| Compound | Symmetry | Case | Theory | Remark | Result | lab value |
|---|---|---|---|---|---|---|
| rutile TiO2 with 1 S for O in 8 formula units | - | stress-free, space group Cm, the ideal rutile cell's axes a ≤ b | r2SCAN+rVV10 | not checked against measurements | unit cell parameter a 4.704 angstrom; cell parameter along the b axis 4.718 angstrom; unit-cell edge length c 2.982 angstrom; unit-cell volume per formula unit (V/Z) 33.03 Å^3; largest departure of a unit-cell angle from 90° 3.6 degrees | - |
| CaZn2Al2 | I4/mmm | - | r2SCAN | - | unit-cell parameter a 4.1043 angstrom; cell parameter along the c axis 11.2719 angstrom | a = 4.127, c = 11.671 Å |
| magnesium-doped wurtzite BeO (16.7% of cation sites) | - | zero pressure, one Be$_{40}$Mg$_{8}$O$_{48}$ SQS | HSE06 | not checked against measurements | a lattice parameter 2.790 angstrom; cell parameter c 4.460 angstrom | - |
| Y3WB7 | Cmcm | axes a < c < b | r2SCAN | - | unit-cell parameter a 3.468 angstrom; unit-cell edge length b 15.998 angstrom; cell parameter along the c axis 9.484 angstrom | a = 3.467, b = 15.952, c = 9.475 Å (diffraction, on the paper's own axes) |